Simulation summary

compound	space group	system	functional	remark	result	observed
BaSr3Zr4O12	Amm2	-	PBEsol	-	formation energy from the elements -3.39 eV per atom	-
Sc2PdPt	P4/mmm	-	r2SCAN	doubtful: the k-mesh, or the interpolation on it, may be too coarse	lattice parameter a 3.327 Å; c-axis length 25.80 Å	-
FeCo2Pb	Fm-3m	in the unit cell of FeCo2Ga	vdW-DF2	-	density of electronic states g(E) within roughly 0.2 eV on either side of the Fermi level 1.491 states/eV per atom; average Fermi velocity 1.778 10⁵ m/s; spin polarization P close to the Fermi level -75.67 %; max. atomic spin moment ms 2.690 μB	-
Cd2Sn2ZnSe5	R3m	under an applied pressure of 3 GPa	r2SCAN	-	density of electronic states g(E) within roughly 0.2 eV on either side of the Fermi level 0.079 states/eV per atom	-
CrBiO3	Pm-3m	-	HSE06	-	max. atomic spin moment ms 2.506 μB	CrBiO3 (monoclinic distorted perovskite, C2/c): ordered moment 2.55 μB (powder, for Cr, neutron diffraction)
H2Zn2O3	P-3m1	-	RPA@r²SCAN	doubtful: it includes the strain energy of another functional's geometry	formation energy from the elements -1.36 eV per atom	-
SiPb	I-4m2	-	r2SCAN	-	crystal density 8.072 g/cm3; mean NN distance 2.881 Å; lattice parameter a 5.542 Å; c-axis length 3.152 Å; average nearest-neighbor distance at the 6-coordinate Pb site 2.971 Å	-
Na2SO3	P21/c	-	SevenNet-0 (machine-learned potential)	-	mean atomic volume 13.6 Å3/atom	Na2SO3 (P-3): volume 13.10 Å³/atom (diffraction)
Hf3Br2Cl4	P3m1	-	r²SCAN+D3(BJ)	-	formation energy from the elements -1.73 eV per atom	-
CoMn	P3m1	-	PBEsol	-	mean atomic volume 10.2 Å3/atom	-
Lu9Al3SO2	P-3m1	-	r2SCAN	-	mean atomic volume 20.7 Å3/atom	-
ZrTiSe2H2Br2	R3m	-2.25% biaxial strain in the (0001) plane, other dimensions held	HSE06+D3	-	calculated energy band gap 2.01 eV	-
C17Fe5PtO16	P-1	-	rVV10	-	calculated energy band gap 1.58 eV	-
CuZrP2	P4/nmm	-	LDA	-	K0 159 GPa	-
6R-TaSe2	R3m	-0.5% biaxial strain in the (0001) plane	HSE06+D3(BJ)	-	density of electronic states g(E) within roughly 0.2 eV on either side of the Fermi level 0.480 states/eV per atom	-
cubic Laves phase LaAl2	Fd-3m	-	SevenNet-l3i5 (machine-learned potential)	-	K0 64 GPa	bulk modulus 69 GPa